- ZnSnO₃ (R3m, rhombohedral): HSE06+D3(BJ) theoretical bandgap 0.23 eV [observed: ZnSnO3 (R-3): band gap = 3.7 eV (powder, optical absorption)]
- NaLiO₂ (Cmcm, orthorhombic): evGW@r²SCAN theoretical bandgap 6.50 eV
- (110) BaYIn₂ surface (P4/mmm, tetragonal), 8.3 Å film: HSE06 hybrid DFT theoretical bandgap 0.00 eV
- Pd7InGe2 (I4/mmm): rev-vdW-DF2 theoretical bandgap 0.00 eV